Simulation summary

Sr₂RuO₂S₂ (Imm2), ε_biax = +2% in the (001) plane by SevenNet-l3i5 (machine-learned potential) -> ΔE vs. the undeformed cell 6.575 meV atom⁻¹, ⟨σ_∥⟩ (tension positive) 2.542 GPa
LaRh₂InSb (I4mm) by DFT (PBEsol) -> ρ 8.975 g/cc, mean distance to the closest neighbouring atom 2.738 Å, lattice parameter along the a axis 4.381 Å, length of lattice vector c 11.21 Å, average Sb-site bond length (5 nearest neighbors) 2.618 Å
wurtzite AlAs, ε_biax = +1.5% in the (0001) plane by PBEsol+D3(BJ) -> calculated E_g 1.46 eV [observed: unstrained AlAs (F-43m): band gap 2.16 eV]
LiPbTiH₆ (P4₂/mmc) by rSCAN (remark: doubtful: it includes the strain energy of another functional's geometry) -> formation energy per atom 0.09 eV/atom
ordered In₀.₄Ga₀.₄Al₀.₂Sb (R3m), +1.5% biaxial strain in (0001), no Poisson relaxation by r2SCAN meta-GGA (remark: without LO-TO splitting) -> highest phonon wavenumber at q = 0 (without LO–TO splitting) 310 1/cm
MnFe₂Co (R-3m), uniaxial strain ∥ [11-20]: +2%, transverse dimensions constant by DFT (PBE) (remark: doubtful) -> net spin moment 1.01 Bohr magnetons per atom
CdHgV₂O₇ (C2) by DFT-LDA -> formation energy per atom -2.05 eV/atom
MgCd7S6Se2 (P3m1) by DFT-LDA -> electron effective mass 0.09 m_e